compound & space group & case & method & remark & result & experimental value \\
\hline
CdZn3S4 & P3m1 & - & RPBE & - & calculated smallest direct gap 1.679 eV & Cd0.25Zn0.75S (alloy, P63mc): band gap 3.2 eV (film, optical absorption) \\
trigonal SiSn & P-3m1 & - & GFN1-xTB (tight binding) & - & elastic constant C44 11.00 GPa & - \\
orthorhombic Cl & Cmce & - & PBE+D3(BJ) & - & density 2.034 g/cm³; mean distance to the nearest neighbour 2.271 Å; lattice constant a 4.371 Å; lattice constant b 13.71 Å; lattice constant c 3.865 Å; mean distance from the Cl site to its 3 nearest neighbours 2.763 Å & density 2030 kg/m³ (orthorhombic), a = 6.18, b = 4.417, c = 8.171 Å (55 K, diffraction, on the paper's own axes) \\
ZrHfSiN & R3m & - & GGA-PBEsol & - & density of states within about 0.2 eV of the Fermi level 0.446 states/eV per atom; mean Fermi velocity 5.846 10⁵ m/s & - \\
orthorhombic Li$_{2}$CoCl$_{4}$ & Cmmm & +1.6% strain along the [100] axis, no transverse cell relaxation & PET-OMat-S (machine-learned potential) & without LO-TO splitting & top optical phonon 321 cm⁻¹ & - \\
monoclinic Sc$_{2}$YInO$_{6}$ & Cm & - & GGA-PBEsol & - & mean electron mass 0.53 electron masses & - \\
monoclinic HfZrO$_{4}$ & Pc & +1.6% (001) biaxial strain, out-of-plane dimension fixed & r²SCAN & - & hole mass (harmonic mean over directions) 1.741 m_e; energy relative to the unstrained cell 8.912 meV/atom; mean in-plane stress, positive in tension 8.302 GPa & - \\
trigonal B$_{6}$AsSb$_{5}$ & P3m1 & - & SevenNet-0 (machine-learned potential) & without LO-TO splitting & top optical phonon 585 cm⁻¹ & - \\